## Zn6Te5S [Cm], -1% biaxial strain in the (001) plane
HSE06+D3(BJ) results
theoretical smallest direct gap: 1.829 eV
energy relative to the unstrained cell: 1.803 meV/atom
mean in-plane stress, positive in tension: -1.162 GPa

## trigonal Pb2GeSi [#156]
HSE06 results
density of states within about 0.2 eV of the Fermi level: 0.331 states/eV per atom

## MgCu4Zn [F-43m]
HSE06 results
remark: without LO-TO splitting
highest zone-center phonon frequency: 316 cm⁻¹

## hexagonal Mn3Ge [#194]
PBEsol results
remark: without LO-TO splitting
highest zone-center phonon frequency: 311 cm⁻¹

## rhombohedral PtAu [#166]
PBEsol results
density of states within about 0.2 eV of the Fermi level: 0.602 states/eV per atom
mean Fermi velocity: 6.365 10⁵ m/s

## Cd2Hg2ZnS5 [R3m], +1.5% biaxial strain in the (0001) plane
PET-OMAD-S (machine-learned potential) results
remark: without LO-TO splitting
highest zone-center phonon frequency: 312 cm⁻¹

## wurtzite GaN [P63mc], -1.2% uniaxial strain along [11-20]
GFN1-xTB (tight binding) results
volume: 13 Å³ per atom
experimental value: unstrained GaN (P63mc): volume = 11.52 Å³/atom (diffraction)

## tetragonal BaSr2CaPd [#123]
PBEsol results
volume: 42 Å³ per atom

## Sc2Se2Te [Immm], at 1 GPa
HSE06 results
theoretical band gap: 1.4 eV

## PbSn2ZnS4 [Cm], +1.5% biaxial strain in the (100) plane
PBEsol results
lowest optical phonon at the zone centre (negative if imaginary): 46.49 cm⁻¹

## rhombohedral InAl3P2Sb2 [#160]
PET-OMat-S (machine-learned potential) results
formation energy: -0.3 eV per atom

## monoclinic Ag2CdGeSe2Te2 [#5], uniaxial strain ∥ [010]: -0.5%
r2SCAN results
theoretical band gap: 0.3 eV

## tetragonal RbHI2 [#140]
MACE-MPA-0 (machine-learned potential) results
formation energy: -0.9 eV per atom

## monoclinic TaGaSCl4 [#5]
optB88-vdW results
volume: 25 Å³ per atom

## orthorhombic NbW3 [#71]
r2SCAN results
electron-phonon coupling constant λ: 0.175
electrons' mean free path at 300 K: 26.26 nm

## trigonal Hf2N [#164]
LDA results
density of states within about 0.2 eV of the Fermi level: 0.836 states/eV per atom
mean Fermi velocity: 2.951 10⁵ m/s